Simulation summary

r2SCAN gives Ti2Si (space group #140) a bulk elastic modulus of 149 GPa.

r2SCAN predicts that HfPbO4 (space group #18) has a bulk elastic modulus of 139 GPa.

r2SCAN predicts that AlW2Ti2ZrC4 (space group #194) has a bulk elastic modulus of 239 GPa.

r2SCAN gives dititanium carbide (Ti2C) (space group #227) a bulk elastic modulus of 148 GPa.

r2SCAN predicts that Sc3B4O (space group #166) has a bulk elastic modulus of 194 GPa.

PBEsol predicts that BeCo2Ta (space group #123) has a bulk elastic modulus of 222 GPa.

r2SCAN predicts that calcium metastannate (CaSnO3) (space group #62) has a bulk elastic modulus of 166 GPa. In experiments on it, the bulk modulus is 163 GPa.

r2SCAN predicts that RuLaGeF (space group #129) has a bulk elastic modulus of 106 GPa.

PBEsol gives Ba2BN2F (space group R-3m) a bulk elastic modulus of 44 GPa.

r2SCAN predicts that TiGaZnN3 (space group #9) has a bulk elastic modulus of 178 GPa.

r2SCAN gives Ga3Hf4Lu2C3 (space group #63) a bulk elastic modulus of 127 GPa.

r2SCAN gives Ti6SnO (space group P63/m) a bulk elastic modulus of 129 GPa.

r2SCAN gives Zr3P (space group Cmcm) a bulk elastic modulus of 124 GPa.

r2SCAN+rVV10 gives GaInTeO6 (space group #150) a bulk elastic modulus of 185 GPa.

r2SCAN gives Ta2TiGeCN (space group #186) a bulk elastic modulus of 231 GPa.

r2SCAN predicts that CrW4 (space group #139) has a bulk elastic modulus of 309 GPa.

r2SCAN gives CoTa8Si3 (space group #67) a bulk elastic modulus of 230 GPa.

LDA predicts that PaNi2OsBe2 (space group Cmmm) has a bulk elastic modulus of 210 GPa.

r2SCAN gives NbHfS (space group #62) a bulk elastic modulus of 171 GPa.

r2SCAN gives Ga4Bi2O9 (space group #55) a bulk elastic modulus of 104 GPa. In experiments on Ga4Bi2O9 (Pbam), the bulk modulus is 102 GPa (synchrotron powder XRD in diamond anvil cell).

r2SCAN gives Be2PtTi2 (space group #127) a bulk elastic modulus of 169 GPa.

r2SCAN gives Ta4CuNa7Sb4O24 (space group #81) a bulk elastic modulus of 160 GPa.

r2SCAN+rVV10 predicts that Be2SiC2 (space group #137) has a bulk elastic modulus of 201 GPa.

r2SCAN+rVV10 gives Y6C2N (space group C2/m) a bulk elastic modulus of 71 GPa.